{"compound": "NbO4Sc", "space_group": "No. 12", "method": "LDA", "ΔHf [eV/atom]": -3.47}
{"compound": "CaF2MgS", "space_group": "No. 99", "method": "HSE06+BSE", "Eb^exc of the direct-exciton ground state [eV]": 0.475, "lowest dipole-allowed exciton energy [eV]": 4.291, "index of refraction n at a wavelength of 589 nm accounting for electron-hole attraction": 1.981}
{"compound": "Hf2S2Se4Sn", "space_group": "No. 156", "method": "optB88-vdW", "ΔHf [eV/atom]": -1.16}
{"compound": "F6LiNb", "space_group": "No. 12", "method": "PBEsol", "B0 [GPa]": 10}
{"compound": "Si", "space_group": "No. 206", "system": "-1.2% uniaxial deformation along [111]", "method": "LDA", "strain energy Es [meV atom⁻¹]": 1.226, "uniaxial stress σ (positive in tension) [GPa]": -1.829}
{"compound": "Sc2TaRu3Si3", "space_group": "Amm2", "method": "PET-MAD-S 1.6 (machine-learned potential)", "B0 [GPa]": 172}
{"compound": "Al2GeMgN4", "space_group": "No. 121", "method": "N12", "stiffness matrix element C33 [GPa]": 250.0, "stiffness matrix element C44 [GPa]": 167.1, "Poisson's ratio from the Hill-averaged bulk and shear moduli": 0.261, "longitudinal acoustic velocity (polycrystalline average) [km s⁻¹]": 9.108, "vt (polycrystal) [km s⁻¹]": 5.179, "elastic Debye temperature θD [K]": 776.9}
{"compound": "ClFMg2O8Ru2", "space_group": "No. 8", "method": "SevenNet-l3i5 (machine-learned potential)", "remark": "doubtful: the cell and its end members may not have kept one structure", "enthalpy of mixing ΔH_mix from the C2/m end members MgRuO4F and MgRuO4Cl [meV atom⁻¹]": 3.531}
{"compound": "Cl2K4O", "space_group": "No. 139", "method": "LDA", "ΔHf [eV/atom]": -1.88}
{"compound": "MoSi", "space_group": "No. 198", "system": "lattice fixed to that of VSi", "method": "HSE06", "lowest ω_opt(Γ) (< 0 if imaginary) [1/cm]": 118.6}
{"compound": "AsBaCs", "space_group": "No. 129", "system": "lattice fixed to that of CsBaP", "method": "HSE06", "theoretical Eg^dir [eV]": 1.500}
{"compound": "F6MnSn", "space_group": "No. 225", "method": "HSE06", "remark": "not the ground state; doubtful: two programs disagree under PBEsol", "theoretical band-gap energy [eV]": 3.86}
{"compound": "BIn2Ir2", "space_group": "No. 71", "system": "under an applied pressure of 1.5 GPa", "method": "PBEsol", "lowest ω_opt(Γ) (< 0 if imaginary) [1/cm]": 77.81}
{"compound": "AgGaSn2", "space_group": "No. 123", "method": "WC", "density of states within about 0.2 eV of the Fermi energy [states/eV per atom]": 0.363}
{"compound": "RuPt", "space_group": "P4/mmm", "system": "+2.25% shear strain between [100] and [001]", "method": "GAM", "theoretical band-gap energy [eV]": 0.00}
{"compound": "B2AlP2As", "space_group": "I-4m2", "method": "r2SCAN", "ΔHf [eV/atom]": -0.26}
{"compound": "Al3CuNi2", "space_group": "Imma", "method": "r2SCAN", "mean atomic volume [A^3/atom]": 14.1}
{"compound": "Ba2LaO6Ta", "space_group": "No. 148", "system": "-3% biaxial (0001) strain at constant perpendicular cell length", "method": "r2SCAN", "theoretical Eg^dir [eV]": 4.434}
{"compound": "Al2P4SiZn", "space_group": "No. 121", "system": "lattice fixed to that of ZnGa2SiP4", "method": "HSE06", "average nearest-neighbor distance [angstrom]": 2.297, "⟨d⟩ from the Al site to its 4 NNs [angstrom]": 2.360}
{"compound": "ordered InAs0.5Sb0.5", "space_group": "No. 8", "method": "r2SCAN", "unit-cell parameter a [angstrom]": 14.84, "cell parameter along the b axis [angstrom]": 4.479, "unit cell dimension c [angstrom]": 7.763, "ρ_calc [g/cm³]": 5.575, "average nearest-neighbor distance [angstrom]": 2.696, "angle between the a and c axes of the conventional cell [degrees]": 100.1}
{"compound": "Rh2SnY", "space_group": "No. 139", "method": "optB88-vdW", "mean atomic volume [A^3/atom]": 18.7}
{"compound": "Ge2Ni", "space_group": "No. 140", "method": "r²SCAN+rVV10", "theoretical band-gap energy [eV]": 0.00}
{"compound": "InO8P2Y", "space_group": "No. 119", "method": "PBEsol", "ΔHf [eV/atom]": -2.61}
{"compound": "In4N3Sb", "space_group": "No. 6", "method": "BLYP", "density of states within about 0.2 eV of the Fermi energy [states/eV per atom]": 0.152}
{"compound": "TlTaF6", "space_group": "R-3m", "method": "GW (G₀W₀@r²SCAN)", "theoretical band-gap energy [eV]": 9.77}
{"compound": "TaVNi6", "space_group": "Cmmm", "method": "r2SCAN", "unit-cell parameter a [angstrom]": 5.020, "cell parameter along the b axis [angstrom]": 7.262, "unit cell dimension c [angstrom]": 5.028, "ρ_calc [g/cm³]": 10.58, "average nearest-neighbor distance [angstrom]": 2.477}
{"compound": "Ca2GaSr", "space_group": "No. 123", "method": "PET-OMat-S (machine-learned potential)", "mean atomic volume [A^3/atom]": 35.9}
{"compound": "Bi3Cd2Li4Mg2Sb", "space_group": "No. 42", "method": "r2SCAN", "mh* (harmonic average over directions) [m_0]": 0.101, "ω_max(Γ) of the simulation cell [1/cm]": 307.6, "enthalpy of mixing ΔH_mix from the P-4m2 end members Li2MgCdBi2 and Li2MgCdSb2 [meV atom⁻¹]": 1.319}
{"compound": "AuPdSn4", "space_group": "No. 123", "method": "r2SCAN", "room-temperature resistivity [μΩ·cm]": 16.6}
{"compound": "hcp Ag", "experiment": "volume = 17.81 Å³/atom (diffraction)", "method": "r2SCAN", "mean atomic volume [A^3/atom]": 17.4}
{"compound": "Ga2LaSi2Y", "space_group": "No. 164", "method": "PBEsol", "ΔHf [eV/atom]": -0.74}
{"compound": "As2Nb", "space_group": "No. 12", "system": "biaxial ε∥ = +3%, (100) plane", "method": "PBEsol", "strain energy Es [meV atom⁻¹]": 24.34, "mean in-plane stress (negative in compression) [GPa]": 6.998}